{"compound": "Ti3SrO6", "space_group": "P4/mmm", "method": "MACE-MPA-0 (machine-learned potential)", "cell volume per atom [Å³ per atom]": 11.9}
{"compound": "Al4Ni3", "space_group": "C2/m", "method": "PBEsol", "cell volume per atom [Å³ per atom]": 14.0}
{"compound": "MoW2S6", "space_group": "P3m1", "method": "rVV10", "cell volume per atom [Å³ per atom]": 18.5}
{"compound": "Al3GaO6", "space_group": "R-3", "system": "-1% biaxial strain in the (0001) plane", "method": "MACE-MPA-0+D3(BJ) (machine-learned potential)", "cell volume per atom [Å³ per atom]": 9.3}
{"compound": "PtNi3Ge2Si2", "space_group": "Pm", "system": "+1% uniaxial strain along [010]", "method": "r2SCAN", "cell volume per atom [Å³ per atom]": 13.5}
{"compound": "Ti2MoHfO8", "space_group": "Cmm2", "method": "PBE", "cell volume per atom [Å³ per atom]": 11.4}
{"compound": "W2InCuO8", "space_group": "C2/c", "method": "PET-OMat-S (machine-learned potential)", "cell volume per atom [Å³ per atom]": 12.2, "lab value": "volume = 11.68 Å³/atom (diffraction)"}
{"compound": "TaNb3V2C6", "space_group": "C2/m", "method": "PBEsol", "cell volume per atom [Å³ per atom]": 10.3}
{"compound": "Ni4ScLuO8", "space_group": "C2/m", "method": "PET-OMat-S (machine-learned potential)", "cell volume per atom [Å³ per atom]": 11.7}
{"compound": "AlTaO4", "space_group": "Pbcn", "system": "-0.5% biaxial strain in the (010) plane", "method": "PBEsol", "cell volume per atom [Å³ per atom]": 10.0, "lab value": "unstrained AlTaO4 (Pbcn): volume = 10.06 Å³/atom (diffraction)"}
{"compound": "NiCo2Si6", "space_group": "Immm", "method": "PBEsol", "cell volume per atom [Å³ per atom]": 12.6}
{"compound": "TiSn3S7Se", "space_group": "P3m1", "system": "-3% uniaxial strain along [11-20]", "method": "rev-vdW-DF2", "cell volume per atom [Å³ per atom]": 22.2}
{"compound": "Fe6ZrSi6", "space_group": "Cmmm", "system": "+2.25% uniaxial strain along [1-100]", "method": "PBE", "remark": "doubtful", "cell volume per atom [Å³ per atom]": 12.6}
{"compound": "ZnCdSe2", "space_group": "R3m", "method": "PET-OMAD-S (machine-learned potential)", "cell volume per atom [Å³ per atom]": 25.2}
{"compound": "Al3Co", "space_group": "P4/mmm", "system": "+2.4% biaxial strain in the (001) plane", "method": "MEAM (force field)", "cell volume per atom [Å³ per atom]": 14.4}
{"compound": "Ga3AsSb2", "space_group": "P3m1", "method": "PBE", "cell volume per atom [Å³ per atom]": 27.9}
{"compound": "scheelite-type thorium germanate", "method": "r2SCAN+D3(BJ)", "cell volume per atom [Å³ per atom]": 12.7, "lab value": "ThGeO4 (I41/amd): volume = 14.24 Å³/atom (diffraction)"}
{"compound": "ZrNbSr2O6", "space_group": "P4/mmm", "system": "at 2 GPa", "method": "PET-MAD-S 1.6 (machine-learned potential)", "cell volume per atom [Å³ per atom]": 13.6}
{"compound": "wurtzite GaN", "space_group": "P63mc", "system": "+1.2% biaxial strain in the (11-20) plane", "method": "PBEsol", "cell volume per atom [Å³ per atom]": 11.6, "lab value": "unstrained GaN (P63mc): volume = 11.52 Å³/atom (diffraction)"}
{"compound": "zinc sulfide", "space_group": "P3m1", "method": "r2SCAN", "cell volume per atom [Å³ per atom]": 19.6, "lab value": "ZnS (8-layer polytype, P63mc): volume = 19.71 Å³/atom (diffraction)"}
{"compound": "Al4Pt", "space_group": "Ccce", "method": "PBE", "cell volume per atom [Å³ per atom]": 17.9}
{"compound": "Cs2SnGeI6", "space_group": "P4/mmm", "system": "at 1.5 GPa", "method": "PBE", "cell volume per atom [Å³ per atom]": 43.3}
{"compound": "hafnium titanate", "space_group": "P-4m2", "system": "at 9 GPa", "method": "LDA", "cell volume per atom [Å³ per atom]": 9.6}
{"compound": "indium bismuthide", "space_group": "P4/nmm", "method": "PBE+D3(BJ)", "cell volume per atom [Å³ per atom]": 29.4, "lab value": "volume = 29.88 Å³/atom (diffraction)"}
{"compound": "ZrHfCN", "space_group": "P1", "method": "PBE", "cell volume per atom [Å³ per atom]": 12.4}
{"compound": "molybdenum phosphide", "space_group": "P-6m2", "system": "at 10 GPa", "method": "r2SCAN+rVV10", "cell volume per atom [Å³ per atom]": 13.8, "lab value": "MoP (P-6m2) at ambient pressure: volume = 14.35 Å³/atom (diffraction)"}
{"compound": "Mo2W5", "space_group": "Fmmm", "system": "+0.75% biaxial strain in the (100) plane", "method": "PBE", "cell volume per atom [Å³ per atom]": 16.2}
{"compound": "SnSiC2", "space_group": "P-6m2", "method": "LDA", "cell volume per atom [Å³ per atom]": 16.8}
{"compound": "SnSiO4", "space_group": "Pmmm", "method": "PBE+D3(BJ)", "cell volume per atom [Å³ per atom]": 10.3}
{"compound": "tetragonal platinum(II) sulfide", "system": "-3% biaxial strain in the (100) plane", "method": "MACE-MPA-0 (machine-learned potential)", "cell volume per atom [Å³ per atom]": 18.5, "lab value": "unstrained PtS (P42/mmc): volume = 18.36 Å³/atom (diffraction)"}
{"compound": "AlSc2YN4", "space_group": "I4/mmm", "method": "r2SCAN+D3(BJ)", "cell volume per atom [Å³ per atom]": 11.5}
{"compound": "Zn5V2Rb2Sb2", "space_group": "Cmcm", "method": "PBE", "cell volume per atom [Å³ per atom]": 27.2}